lead hafnium niobium oxide Pb2HfNbO6 (Fm-3m) / MACE-MPA-0 (machine-learned potential) / bulk modulus: 163 GPa
Al3PAs2 (P3m1), -0.5% biaxial strain in the (0001) plane / PBE0 / calculated band gap: 2.76 eV
Rb-K-Au compound RbKAu2 (Fm-3m) / DFT-PBEsol (remark: without LO-TO splitting) / top optical phonon: 108 cm-1
Ga4TeSeS2 (P3m1), +1.6% (0001) biaxial strain / GW (G0W0 from PBE) / calculated smallest direct gap: 1.202 eV
W2MoO9 (P-3m1), +1.5% biaxial strain in the (0001) plane / DFT-PBEsol / lattice constant a: 5.449 Å / lattice constant c: 6.457 Å / density: 6.076 g/cm³ / mean distance to the nearest neighbour: 1.904 Å / shortest distance from Mo to its first shell of neighbours: 1.901 Å / longest distance from Mo to its first shell of neighbours: 1.901 Å
lithium iron niobium oxide LiFeNbO4 (Imma), +1.5% shear deformation between [100] and [010] / vdW-DF-C09 / net moment: 0.57 μB/atom
rocksalt cuprous bromide / GFN1-xTB (tight binding) / mean electron mass: 0.23 m_e; vs measured: CuBr (phase not stated): electron mass 0.21 m_e (weighted average over directions)
CdZnS2 (P3m1) / DFT-PBEsol / calculated band gap: 1.23 eV
barium silicide Ba3Si4 (P42/mnm), -0.75% (110) biaxial strain / PET-MAD-S 1.6+D3(BJ) (machine-learned potential) / energy relative to the unstrained cell: 0.834 meV/atom / mean in-plane stress, positive in tension: -0.604 GPa
wurtzite AlN (P63mc) / DFT-r2SCAN / volume: 10.4 Å³/atom; vs measured: volume 10.43 Å³/atom (diffraction)
CdFeTe3O8 (C2) / DFT-r2SCAN / net moment: 0.00 μB/atom
silver copper oxide AgCuO4 (Amm2) / PBE+rVV10L (remark: doubtful: it includes the strain energy of another functional's geometry) / energy of formation: 0.12 eV/atom
1T-TaSe2 (P-3m1) / optB88-vdW / density of states within about 0.2 eV of the Fermi level: 0.564 states/eV per atom / mean Fermi velocity: 4.772 10⁵ m/s / shear modulus (Hill average): 25.87 GPa / Young's modulus (Hill average): 63.94 GPa / energy relative to the trigonal prismatic (2H) structure: 8.90 meV/atom / Poisson's ratio (Hill average): 0.236
K2LiInCl6 (P4/mmm) / PET-OMat-S (machine-learned potential) (remark: without LO-TO splitting) / top optical phonon: 307 cm-1
L12 Nb3Si / DFT (LDA) / volume: 16.3 Å³/atom; vs measured: volume 18.79 Å³/atom (diffraction)
copper monosulfide (CuS) (P63mc) / DFT-PBEsol / volume: 16.7 Å³/atom; vs measured: CuS (P63/mmc): volume 17.01 Å³/atom (diffraction)
L10 NiFe, +1% [001] uniaxial strain / revPBE / net moment: 1.68 μB/atom; vs measured: unstrained Fe0.5Ni0.5 (alloy, Fm-3m): saturation moment per atom 1.69 μB (experimental value quoted from Swartzendruber et al.)
Ga5P4As (R3m) / AM05 / calculated band gap: 1.30 eV; vs measured: GaP0.8As0.2 (alloy, F-43m): band gap 2.06 eV (polycrystal, indirect, photovoltaic and luminescence)
t-selenium, +1.6% (10-10) biaxial strain / PET-OMat-S+D3(BJ) (machine-learned potential) (remark: without LO-TO splitting) / top optical phonon: 204 cm-1; vs measured: unstrained Se (trigonal selenium, P3121): highest zone-centre phonon 237 cm⁻¹ (single crystal, A1, Raman)
thortveitite (scandium disilicate) (C2/m), +2% (001) biaxial strain / DFT-PBE / mean electron mass: 2.13 m_e
Ag2Tl2AsCl (Pmn21) / DFT-PBE / longest distance from Ag to its first shell of neighbours: 2.717 Å
Nb-Ni-Al compound NbNiAl (Amm2) / DFT-PBE / energy of formation: -0.43 eV/atom
chromium nickel fluoride CrNiF4 (Cmmm) / DFT-PBEsol (remark: not the ground state; doubtful) / largest spin moment on one atom: 2.768 μB
hexagonal nickel(II) selenide (P63/mmc) / SevenNet-l3i5 (machine-learned potential) / volume: 15.4 Å³/atom; vs measured: volume 15.55 Å³/atom (diffraction)